trigonal Hf<sub>2</sub>SSe<sub>3</sub> (space group P3m1, no. 156) by r2SCAN+rVV10 → shear modulus (Hill average) 25.38 GPa, Young's modulus (Hill average) 61.75 GPa, elastic constant C11 134.7 GPa, elastic constant C12 26.84 GPa, elastic constant C13 8.72 GPa
half-Heusler ScNiSb (space group F-43m, no. 216) by DFT-r2SCAN → shear modulus (Hill average) 73.26 GPa, Young's modulus (Hill average) 180.3 GPa, elastic constant C11 215.4 GPa, elastic constant C12 59.75 GPa, elastic constant C44 70.35 GPa
tetragonal B<sub>2</sub>PN (space group P-4m2, no. 115) by PET-OMAD-S (machine-learned potential) → shear modulus (Hill average) 188.5 GPa, Young's modulus (Hill average) 441.6 GPa, elastic constant C11 440.9 GPa, elastic constant C12 60.19 GPa, elastic constant C13 133.9 GPa, elastic constant C33 491.8 GPa
rhombohedral Mg<sub>2</sub>Zn<sub>3</sub>O<sub>5</sub> (magnesium zinc oxide) (space group R3m, no. 160) by SevenNet-0 (machine-learned potential) → shear modulus (Hill average) 40.62 GPa, Young's modulus (Hill average) 109.7 GPa, elastic constant C11 196.4 GPa, elastic constant C12 93.79 GPa, elastic constant C13 77.39 GPa, elastic constant C33 210.7 GPa
tetragonal SrCaCr<sub>2</sub>O<sub>4</sub> (strontium calcium chromium oxide) (space group I4/mmm, no. 139) by SevenNet-0 (machine-learned potential) (remark: not the ground state) → shear modulus (Hill average) 50.38 GPa, Young's modulus (Hill average) 127.8 GPa, elastic constant C11 250.7 GPa, elastic constant C12 82.20 GPa, elastic constant C13 26.65 GPa, elastic constant C33 124.8 GPa
cubic InAs (indium arsenide) (space group Pa-3, no. 205) by PET-OMat-S+D3(BJ) (machine-learned potential) → shear modulus (Hill average) 24.87 GPa, Young's modulus (Hill average) 64.68 GPa, elastic constant C11 87.69 GPa, elastic constant C12 37.11 GPa, elastic constant C44 24.59 GPa, Poisson's ratio (Hill average) 0.300; vs expt.: InAs (F-43m): shear modulus = 28 GPa, Young's modulus = 76 GPa (polycrystal), Poisson's ratio = 0.282 (isotropic average of measured elastic constants)
orthorhombic Pd-Au-Sn compound PdAuSn<sub>8</sub> (space group C222, no. 21) by PET-OMat-S (machine-learned potential) → shear modulus (Hill average) 15.66 GPa, Young's modulus (Hill average) 42.55 GPa
Zn2Hg2SeSTe2 (space group No. 25) by SevenNet-0 (machine-learned potential) → shear modulus (Hill average) 13.14 GPa, Young's modulus (Hill average) 35.87 GPa
trigonal ScGaN<sub>2</sub> (scandium gallium nitride) (space group P3m1, no. 156), at the lattice parameters of InGaN<sub>2</sub> by PET-MAD-S 1.6 (machine-learned potential) → shear modulus (Hill average) 62.35 GPa, Young's modulus (Hill average) 161.2 GPa, elastic constant C11 230.2 GPa, elastic constant C12 85.28 GPa, elastic constant C13 79.92 GPa, elastic constant C33 216.3 GPa
zinc-blende GaN (space group F-43m, no. 216) by GFN1-xTB (tight binding) → shear modulus (Hill average) 54.43 GPa, Young's modulus (Hill average) 137.6 GPa, elastic constant C11 147.3 GPa, elastic constant C12 72.23 GPa, elastic constant C44 69.85 GPa; vs expt.: C11 = 285 GPa (4.7 K, picosecond acoustics); GaN (F-43m): Young's modulus = 293 GPa (film, Berkovich nanoindentation), C12 = 149 GPa (film, 515 nm, 295 K, surface Brillouin scattering), C44 = 157.7 GPa (film, 515 nm, 295 K, surface Brillouin scattering); GaN (P63mc): shear modulus = 118 GPa
2H-CuScO<sub>2</sub> by DFT-r2SCAN → shear modulus (Hill average) 49.22 GPa, Young's modulus (Hill average) 133.1 GPa, elastic constant C11 224.3 GPa, elastic constant C12 72.53 GPa, elastic constant C13 105.9 GPa
trigonal SnGe<sub>2</sub>S<sub>3</sub> (space group P3m1, no. 156) by DFT-PBE → shear modulus (Hill average) 21.94 GPa, Young's modulus (Hill average) 54.91 GPa, elastic constant C11 92.31 GPa, elastic constant C12 25.50 GPa, elastic constant C13 24.53 GPa
trigonal Co-Cu-Al compound Co<sub>2</sub>CuAl<sub>2</sub> (space group P3m1, no. 156) by MACE-MPA-0 (machine-learned potential) → shear modulus (Hill average) 48.39 GPa, Young's modulus (Hill average) 128.6 GPa, elastic constant C11 195.7 GPa, elastic constant C12 112.8 GPa, elastic constant C13 60.70 GPa, elastic constant C33 264.9 GPa
monoclinic Fe-Co-Pd compound FeCo<sub>2</sub>Pd (space group P2/m, no. 10) by SevenNet-l3i5 (machine-learned potential) → shear modulus (Hill average) 72.05 GPa, Young's modulus (Hill average) 192.8 GPa, Poisson's ratio (Hill average) 0.338, longitudinal speed of sound in a polycrystal 5.637 km/s, transverse speed of sound in a polycrystal 2.789 km/s, elastic Debye temperature 401.0 K
Ni4GeSi3 (space group Pm) by PET-OMat-S (machine-learned potential) → shear modulus (Hill average) 58.04 GPa, Young's modulus (Hill average) 154.9 GPa, Poisson's ratio (Hill average) 0.334, longitudinal speed of sound in a polycrystal 5.987 km/s, transverse speed of sound in a polycrystal 2.987 km/s, elastic Debye temperature 429.9 K
tetragonal Cu<sub>2</sub>Ru<sub>2</sub>AsSb (space group P4mm, no. 99) by PET-OMat-S (machine-learned potential) → shear modulus (Hill average) 32.30 GPa, Young's modulus (Hill average) 89.54 GPa, elastic constant C11 191.7 GPa, elastic constant C12 76.28 GPa, elastic constant C13 108.2 GPa, elastic constant C33 223.0 GPa
HfZrN2 (space group P4/mmm) by SevenNet-l3i5 (machine-learned potential) → shear modulus (Hill average) 120.9 GPa, Young's modulus (Hill average) 313.1 GPa, elastic constant C11 407.5 GPa, elastic constant C12 219.3 GPa, elastic constant C13 137.2 GPa, elastic constant C33 489.1 GPa
monoclinic Mg<sub>4</sub>Zn<sub>3</sub>O<sub>7</sub> (magnesium zinc oxide) (space group C2/m, no. 12), C2/m configuration, 52% heteroatomic pairs by rigid-ion Morse (force field) → shear modulus (Hill average) 105.7 GPa, Young's modulus (Hill average) 264.3 GPa, energy relative to the Cm order 0.471 meV/atom
PbSrTi2O6 (space group Amm2) by MACE-MPA-0 (machine-learned potential) → shear modulus (Hill average) 40.86 GPa, Young's modulus (Hill average) 102.0 GPa, Poisson's ratio (Hill average) 0.249, longitudinal speed of sound in a polycrystal 4.596 km/s, transverse speed of sound in a polycrystal 2.658 km/s, elastic Debye temperature 364.7 K
cubic PbSrSn<sub>2</sub>O<sub>6</sub> (lead strontium tin oxide) (space group Fm-3m, no. 225) by PW91 → shear modulus (Hill average) 86.18 GPa, Young's modulus (Hill average) 217.2 GPa, elastic constant C11 279.8 GPa, elastic constant C12 86.13 GPa, elastic constant C44 79.73 GPa
In2Al2P3Bi (space group Pm) by MACE-MPA-0 (machine-learned potential) → shear modulus (Hill average) 19.24 GPa, Young's modulus (Hill average) 52.14 GPa, Poisson's ratio (Hill average) 0.355, longitudinal speed of sound in a polycrystal 4.274 km/s, transverse speed of sound in a polycrystal 2.027 km/s, elastic Debye temperature 229.3 K
cubic Ba<sub>4</sub>TeSe<sub>3</sub> (space group Pm-3m, no. 221) by MACE-MPA-0 (machine-learned potential) → shear modulus (Hill average) 21.28 GPa, Young's modulus (Hill average) 53.18 GPa, elastic constant C11 78.68 GPa, elastic constant C12 13.75 GPa, elastic constant C44 15.93 GPa, Poisson's ratio (Hill average) 0.250
monoclinic SiGe (space group Cm, no. 8) by Tersoff (force field) → shear modulus (Hill average) 55.99 GPa, Young's modulus (Hill average) 138.1 GPa
orthorhombic HfNbSi<sub>4</sub> (hafnium niobium silicide) (space group Amm2, no. 38) by PET-OMAD-S (machine-learned potential) → shear modulus (Hill average) 87.67 GPa, Young's modulus (Hill average) 218.9 GPa
BaSrHf2O6 (space group Cmmm) by DFT-PBE → shear modulus (Hill average) 94.84 GPa, Young's modulus (Hill average) 234.9 GPa, Poisson's ratio (Hill average) 0.238, longitudinal speed of sound in a polycrystal 5.967 km/s, transverse speed of sound in a polycrystal 3.497 km/s
Pb2Sn8Se5Te5 (space group Cm) by PET-MAD-S 1.6 (machine-learned potential) → shear modulus (Hill average) 18.52 GPa, Young's modulus (Hill average) 46.53 GPa, Poisson's ratio (Hill average) 0.256, longitudinal speed of sound in a polycrystal 2.958 km/s, transverse speed of sound in a polycrystal 1.694 km/s, elastic Debye temperature 178.7 K
monoclinic Sc<sub>3</sub>AlN<sub>4</sub> (scandium aluminum nitride) (space group Pm, no. 6), at the lattice parameters of In<sub>3</sub>AlN<sub>4</sub> by SevenNet-l3i5 (machine-learned potential) → shear modulus (Hill average) 51.83 GPa, Young's modulus (Hill average) 134.2 GPa, Poisson's ratio (Hill average) 0.294, longitudinal speed of sound in a polycrystal 7.574 km/s, transverse speed of sound in a polycrystal 4.090 km/s, elastic Debye temperature 556.1 K
hexagonal ZnS, initial structure: wurtzite by Stillinger-Weber (force field) → shear modulus (Hill average) 22.24 GPa, Young's modulus (Hill average) 61.03 GPa, elastic constant C11 111.2 GPa, elastic constant C12 64.93 GPa, elastic constant C13 63.09 GPa, elastic constant C33 111.2 GPa; vs expt.: shear modulus = 33.3 GPa (single crystal), Young's modulus = 87.3 GPa (single crystal), C11 = 122 GPa (single crystal, ultrasonic), C12 = 59 GPa (single crystal, ultrasonic), C13 = 50.9 GPa, C33 = 138 GPa (single crystal, ultrasonic)
cubic GeTiO<sub>4</sub> (space group F-43m, no. 216) by PET-OMat-S (machine-learned potential) → shear modulus (Hill average) 21.59 GPa, Young's modulus (Hill average) 60.33 GPa, elastic constant C11 115.7 GPa, elastic constant C12 88.47 GPa, elastic constant C44 29.41 GPa, Poisson's ratio (Hill average) 0.397
tetragonal LaLuAl<sub>2</sub>O<sub>6</sub> (lanthanum lutetium aluminum oxide) (space group P4/mmm, no. 123) by MACE-MPA-0+D3(BJ) (machine-learned potential) → shear modulus (Hill average) 130.4 GPa, Young's modulus (Hill average) 321.8 GPa, elastic constant C11 348.4 GPa, elastic constant C12 134.8 GPa, elastic constant C13 119.7 GPa, elastic constant C33 368.1 GPa
CuAu-I ordered InGaAs<sub>2</sub> by DFT-PBEsol → shear modulus (Hill average) 31.97 GPa, Young's modulus (Hill average) 81.68 GPa, elastic constant C11 108.1 GPa, elastic constant C12 27.88 GPa, elastic constant C13 46.67 GPa, elastic constant C33 91.72 GPa
orthorhombic InGa<sub>2</sub>Sb<sub>3</sub> (indium gallium antimonide) (space group C222<sub>1</sub>, no. 20) by MACE-MPA-0 (machine-learned potential) → shear modulus (Hill average) 22.83 GPa, Young's modulus (Hill average) 58.82 GPa